DFT results

formula	space group	method	remark	result	measured
AlInGa2O6	Cm	rVV10	-	bulk elastic modulus 80 GPa	-
CdNbPt2	P4/mmm, No. 123	r²SCAN-L	doubtful	Fermi-surface average of vF 6.005 10⁵ m/s	-
Rb2NaAsBr2Cl4	I4/mmm, No. 139	r²SCAN	-	calculated density 3.178 g cm⁻³; average nearest-neighbor distance ⟨dNN⟩ 2.782 angstrom; unit-cell parameter a 7.362 angstrom; c-axis lattice parameter 11.00 angstrom; avg. NN distance at the Rb site (12 neighbors) 3.753 angstrom	-
LiAuS	Cmcm, No. 63	PBEsol	-	cell volume per atom 18.9 A^3/atom	LiAuS (Fddd): volume 18.69 Å³/atom (153 K, diffraction)
V2Mo	I4/mmm, No. 139	OFR2	doubtful: it includes the strain energy of another functional's geometry	formation energy per atom -0.09 eV per atom	-
TaSi2C3	P3m1, No. 156	PBEsol	-	c33 435.5 GPa; c44 54.54 GPa; ν_VRH 0.296; vL (polycrystal) 7.291 km s⁻¹; transverse acoustic velocity vT in polycrystalline form 3.921 km s⁻¹; Debye characteristic temperature from elastic data 576.6 K	-
SrPdSi3	I4mm, No. 107	r²SCAN+SOC	-	formation energy per atom -0.53 eV per atom	-
Mg2VO4	C2/m	PBEsol	-	bulk elastic modulus 143 GPa	-